First-principles data

Formula, Space group, Case, observed, Method, Remark, Volume [Å³ per atom]
trigonal Te, P3221, +1.2% uniaxial strain along [0001], unstrained Te (P3121): volume = 34.00 Å³/atom (diffraction), r²SCAN, -, 36.0
MgZn6O7, "Imm2, #44", -, -, PBE+D3(BJ), -, 12.1
FePtPdNi, "Pmmm, #47", -, -, SevenNet-0 (machine-learned potential), -, 13.5
ZrTiCu2, "Amm2, #38", -0.8% biaxial strain in the (100) plane, -, PET-OMAD-S (machine-learned potential), -, 15.3
TiSi2O6, "C2, #5", -, -, rigid-ion Morse (force field), -, 14.4
BiI, P63/mmc, -, BiI (C2/m): volume = 39.31 Å³/atom (diffraction), PBE+D3(BJ), -, 46.1
Cu3Sn, Pmmn, +1.6% biaxial strain in the (001) plane, unstrained Cu3Sn (Pmmn): volume = 14.05 Å³/atom (diffraction), MACE-MPA-0 (machine-learned potential), -, 14.6
SiPd, "I-4m2, #119", -, SiPd (Pnma): volume = 14.51 Å³/atom (diffraction), PBE, -, 16.0
Cu2NiO3, "P42/mmc, #131", -, -, LDA, -, 10.0
YScIn2N4, Pmm2, Pmm2 order with 46% unlike pairs, -, PBE, -, 13.1
CdZnSSe, "P3m1, #156", -, -, Stillinger-Weber (force field), -, 23.4
CdHgSSe, P3m1, +1.5% uniaxial strain along [11-20], -, LDA, -, 25.7
B2 ZrRu, -, at 10 GPa, ZrRu (Pm-3m) at ambient pressure: volume = 17.21 Å³/atom (diffraction), revPBE, -, 16.9
Hg3Bi2, "P-3m1, #164", -, -, PBE, -, 34.3
Zr2GeSiO8, "R3m, #160", at 1.5 GPa, -, PET-OMat-S (machine-learned potential), -, 24.5
Ga3PAs2, "Cc, #9", -, -, revPBE, -, 23.5
Hf2SnSiO8, I-4m2, +1% biaxial strain in the (001) plane, -, PBEsol, -, 12.1
Hf3N2O3, "Cmcm, #63", -1.5% uniaxial strain along [100], -, PBEsol, -, 13.8
Pb2GeSiO8, "Cmm2, #35", -, -, PBEsol, -, 11.1
ZrPtSe4, "P2/m, #10", -, -, PBE+D3(BJ), -, 22.2
PbC, "R-3m, #166", -, -, PET-MAD-S 1.6 (machine-learned potential), -, 21.5
WMoCo6, "P-6m2, #187", at 20 GPa, -, PET-OMat-S (machine-learned potential), -, 10.7
Cu2ZnSnSe4 (CZTSe), "Pmm2, #25", -, Cu2ZnSnSe4 (I-42m): volume = 22.93 Å³/atom (diffraction), PBE, -, 24.1
SnGeSi4O12, "C2, #5", -0.8% biaxial strain in the (001) plane, -, rigid-ion Morse (force field), -, 13.9
In2AlAs2Sb, "I-4m2, #119", -, -, PW91, -, 29.7
LiNbS3, "R-3c, #167", -, -, PBE, -, 19.9
RuCo, "P3m1, #156", -1% biaxial strain in the (0001) plane, -, PBEsol, -, 11.8
Cu3Te2, "P4mm, #99", -, -, WC, -, 18.9
MoCrO5S, Pm, -, -, LDA, doubtful: it relaxed to a cell whose proportions differ from the given one's by over 8%, 15.4
SnTe2, Fd-3m, -, -, PBEsol, -, 30.3
SnGe6Si3, Cm, -, -, MACE-MPA-0 (machine-learned potential), -, 23.3
Mn5Si3-type Zr5Si3, "P63/mcm, #193", -, volume = 18.71 Å³/atom (diffraction), PET-OMat-S (machine-learned potential), -, 19.4